Simulation summary

We ran MACE-MPA-0 (machine-learned potential) on FeCo2Ge (space group P4/mmm) (+1.6% biaxial strain in the (001) plane) and found that its mean atomic volume is 12 Å3/atom.

We ran MACE-MPA-0 (machine-learned potential) on 2H delafossite CuCrO2 and found that its mean atomic volume is 12 Å3/atom. In experiments on CuCrO2 (P63/mmc), the volume is 10.92 Å³/atom (diffraction).

We ran MACE-MPA-0+D3(BJ) (machine-learned potential) on SrScAgTe3 (space group C2/m) and found that its mean atomic volume is 29 Å3/atom.

When Mg3Al2P4 (space group C2/c) (under 6 GPa pressure) is calculated with DFT (PBEsol), the mean atomic volume is 18 Å3/atom.

We ran r2SCAN+D3(BJ) on SiHCl3 (space group P6_3) (under 2 GPa pressure) and found that its mean atomic volume is 21 Å3/atom.

When MgB4 (space group Pnma) is calculated with PET-OMat-S (machine-learned potential), the mean atomic volume is 9 Å3/atom. Measurements on MgB4 (Pnma) find a volume of 9.04 Å³/atom (diffraction).

When SmLiO2 (space group R-3m) is calculated with MACE-MPA-0 (machine-learned potential), the mean atomic volume is 17 Å3/atom.

When Au7AgCoSn3 (space group Imm2) is calculated with PET-OMat-S (machine-learned potential), the mean atomic volume is 19 Å3/atom.

We ran DFT (PBEsol) on CoAlY (space group Pnma) and found that its mean atomic volume is 17 Å3/atom.

When HgZnSn2Sb4 (space group Aem2) is calculated with MACE-MPA-0 (machine-learned potential), the mean atomic volume is 34 Å3/atom.

When Pt3TeSe5 (space group R3) is calculated with rev-vdW-DF2, the mean atomic volume is 21 Å3/atom.

When Ag (space group Im-3m) (under 2.5 GPa pressure) is calculated with DFT (PBEsol), the mean atomic volume is 16 Å3/atom. Experiment gives Ag (Fm-3m) at ambient pressure a volume of 16.87 Å³/atom (diffraction).

When C4Cl3CoO4Ge (space group R3) is calculated with optB88-vdW, the mean atomic volume is 19 Å3/atom.

When NbSnTeS2Se (space group Cm) is calculated with r2SCAN+rVV10, the mean atomic volume is 26 Å3/atom.

We ran MACE-MPA-0 (machine-learned potential) on Hg8SeTe7 (space group Fmm2) and found that its mean atomic volume is 36 Å3/atom.

We ran DFT (PBEsol) on GaAl2PAs2 (space group Imm2) and found that its mean atomic volume is 22 Å3/atom.

When CoAuInSb (space group Pm) (Pm atomic arrangement with 50% mixed pairs) is calculated with PET-OMat-S (machine-learned potential), the mean atomic volume is 21 Å3/atom.

When V5Se4 (space group I4/m) (under 12 GPa pressure) is calculated with PET-OMat-S (machine-learned potential), the mean atomic volume is 15 Å3/atom.

We ran DFT (PBEsol) on MnBSbO (space group Pmc21) and found that its mean atomic volume is 16 Å3/atom.

When TiWGe (space group P4/nmm) is calculated with mBEEF, the mean atomic volume is 16 Å3/atom.

We ran PET-OMAD-S (machine-learned potential) on LaRuC2 (space group P4_1) and found that its mean atomic volume is 15 Å3/atom.

We ran PET-MAD-S 1.6 (machine-learned potential) on TlTaF6 (space group R-3m) and found that its mean atomic volume is 17 Å3/atom.

When WSn2 (space group Fddd) is calculated with r2SCAN meta-GGA, the mean atomic volume is 21 Å3/atom.

When R-Nb2O5 (-1.2% uniaxial strain parallel to [001]) is calculated with DFT-LDA, the mean atomic volume is 14 Å3/atom. When unstrained Nb2O5 (C2/m) is measured, the volume is 14.64 Å³/atom (diffraction).

We ran DFT (PBEsol) on CrRh2Sn (space group Fm-3m) and found that its mean atomic volume is 15 Å3/atom.

When tetragonal tungsten bronze K2LaNb5O15 (space group P4/mbm) (-1.2% biaxial strain parallel to (001)) is calculated with r2SCAN meta-GGA, the mean atomic volume is 13 Å3/atom.

We ran r2SCAN+SOC on Ba2Cu2BiSb (space group P-4m2) and found that its mean atomic volume is 30 Å3/atom.

We ran rVV10 on C4H8N3O4P (space group P1) (under 1.5 GPa pressure) and found that its mean atomic volume is 9 Å3/atom. Measurements on C4H8N3O4P (P1) at ambient pressure find a volume of 9.61 Å³/atom (293 K, diffraction).

When MgAl2GeO6 (space group R3) is calculated with SevenNet-l3i5 (machine-learned potential), the mean atomic volume is 9 Å3/atom.

When AgCuAl2S4 (space group I-42m) (+1.5% biaxial strain parallel to (001)) is calculated with DFT (PBEsol), the mean atomic volume is 19 Å3/atom.

When YGeTaO6 (space group P-31m) is calculated with SCAN+rVV10, the mean atomic volume is 12 Å3/atom.

We ran MACE-MPA-0 (machine-learned potential) on tetragonal Mo2N (+1.6% uniaxial strain parallel to [110]) and found that its mean atomic volume is 12 Å3/atom. As measured, unstrained Mo2N (I41/amd) has a volume of 11.76 Å³/atom (diffraction).